Calculated properties

ordered Mg0.5Zn0.5O(10-10) surface in R-3m, 5.2 Å thin film by GGA-PBEsol -> electron affinity (EA) 3.42 eV
ordered W0.5Mo0.5SeTe in Pm, two-dimensional crystal, 1L by HSE -> electron affinity (EA) 3.45 eV
SbAsO4 in P21/m, two-dimensional crystal, 1L by HSE06@PBE -> electron affinity (EA) 2.40 eV
PbMgSeTe in R3m, (11-20) surface, 6.4 Å film by GGA-PBE -> electron affinity (EA) 3.86 eV
4H-SiC(10-10) surface, H-passivated thin film, t = 10.7 Å by PBE0@PBE -> electron affinity (EA) 1.75 eV
InAlS3 in Cm, two-dimensional crystal, 2 monolayers by PBE+D3(BJ) (remark: doubtful) -> electron affinity (EA) 5.35 eV
wurtzite GaP(11-20) surface, 3.8 Å thin film by GGA-PBE -> electron affinity (EA) 3.66 eV; vs experimental value: GaP (zincblende, F-43m): electron affinity 3.8 eV (298 K)
rock-salt CaSe(001) surface in Fm-3m, 8.8 Å thin film by HSE06@PBE -> electron affinity (EA) 1.99 eV; vs experimental value: CaSe (Fm-3m): electron affinity 2.32 eV (temperature dependence of conductivity and thermionic emission)
wurtzite GaAs(11-20) surface in P63mc, 10.0 Å thin film by HSE -> electron affinity (EA) 3.62 eV; vs experimental value: GaAs (cubic, F-43m): electron affinity 4.07 eV
MoS2, V_Mo (q = 0) center in a sheet, simulation box of 36 atoms by r²SCAN -> electron affinity (EA) 5.64 eV
ordered Mg0.5Hg0.5S(11-20) surface in R3m, 6.2 Å thin film by revPBE -> electron affinity (EA) 4.00 eV
ordered Cs0.5Rb0.5AuSe, (010) surface slab, ~11 Å thick, indexed on the ordered crystal's axes, outermost Rb replaced by Ag by RPBE -> electron affinity (EA) 3.36 eV
zinc-blende InSb(110) surface, 9.4 Å thin film by TPSS -> electron affinity (EA) 3.76 eV; vs experimental value: electron affinity 4.59 eV (single crystal, (110) face, photoelectric threshold minus gap)
ordered In0.8Ga0.2Sb(11-20) surface in R3m, 7.0 Å thin film by PBE+D3(BJ) -> electron affinity (EA) 4.30 eV
In2GaAsSb2 in P3m1, (11-20) surface, 4.5 Å film by HSE -> electron affinity (EA) 3.56 eV
W4S5Se3 in Cm, sheet, 2 layers by HSE06@PBE (remark: doubtful) -> electron affinity (EA) 3.05 eV